| compound | symmetry | experiment | functional | remark | E_form [eV atom⁻¹] |
|---|---|---|---|---|---|
| AuPZr₂O₆ | P4/mmm, no. 123 | - | PBEsol | - | -1.62 |
| PtFe | Pm3̄m, no. 221 | PtFe (P4/mmm): formation enthalpy -46 kJ/mol (high-temperature direct synthesis calorimetry) | LDA | not the ground state | 0.06 |